Calculated properties

According to r2SCAN+rVV10, SiOSe in Cmc21 has a formation energy of -1.7 eV/atom. At the r2SCAN level, Zr3FeH8 in Pm-3m shows a formation energy of -0.4 eV/atom. According to r2SCAN, Pd2HgZn in P4/mmm, tetragonal has a formation energy of -0.4 eV/atom. According to r2SCANh, RhAsS in P2_13, cubic has a formation energy of -0.8 eV/atom. At the r2SCAN level, TlMnSe2 in I-4m2 shows a formation energy of -0.6 eV/atom. At the HSE06 level, BaB2O4 in R3c, rhombohedral shows a formation energy of -2.8 eV/atom. According to r2SCAN, SrRhTl6 in P4/mmm has a formation energy of -0.1 eV/atom. At the r2SCAN+rVV10 level, CsSrAs in P4/nmm, tetragonal shows a formation energy of -1.0 eV/atom. According to r2SCAN, Zr3Ni3Sb4 in I-43d, cubic (no spin) has a formation energy of -0.7 eV/atom. At the r2SCAN level, HoZnSbO in P4/nmm, tetragonal shows a formation energy of -1.9 eV/atom. According to r2SCAN, Fe2NiIr in I4/mmm has a formation energy of -0.1 eV/atom. According to r2SCAN, Nb2GeC MAX phase has a formation energy of -0.6 eV/atom. At the optB88-vdW level, KRhGe in P4/nmm shows a formation energy of -0.5 eV/atom. According to r2SCAN, Cs2IrReO8 in I-42m, tetragonal has a formation energy of -1.5 eV/atom. According to r2SCAN, CuAsP in P2_1/c, monoclinic has a formation energy of 0.0 eV/atom. At the r2SCAN level, CsAgO in I4/mmm shows a formation energy of -0.9 eV/atom. At the r2SCAN+rVV10 level, Ba(OH)F in Imm2, orthorhombic shows a formation energy of -2.8 eV/atom. According to r2SCAN, Y5Ru2 in C2/c has a formation energy of -0.3 eV/atom. In the lab, Y5Ru2 (C2/c) shows a formation enthalpy of -191 kJ/mol (give or take 0.032, by direct-synthesis calorimetry). According to r2SCAN, Li4C2H3 in P-6m2, hexagonal has a formation energy of -0.2 eV/atom. At the r2SCAN+D4 level, LiCeNSe in P4/nmm shows a formation energy of -1.7 eV/atom. At the r2SCAN level, RbAlTe2 in I-42d, tetragonal shows a formation energy of -0.9 eV/atom. At the r2SCAN level, BaHg2Tl2 in I4/mmm, tetragonal shows a formation energy of -0.4 eV/atom. According to r2SCAN, Zr3FeAl3Ge2 in P-62m, hexagonal has a formation energy of -0.6 eV/atom. At the r2SCAN+rVV10 level, YI3 in Cmcm, orthorhombic shows a formation energy of -1.6 eV/atom. Experimentally, YI3 (R-3) has a formation enthalpy of -147.7 kcal/mol (298 K).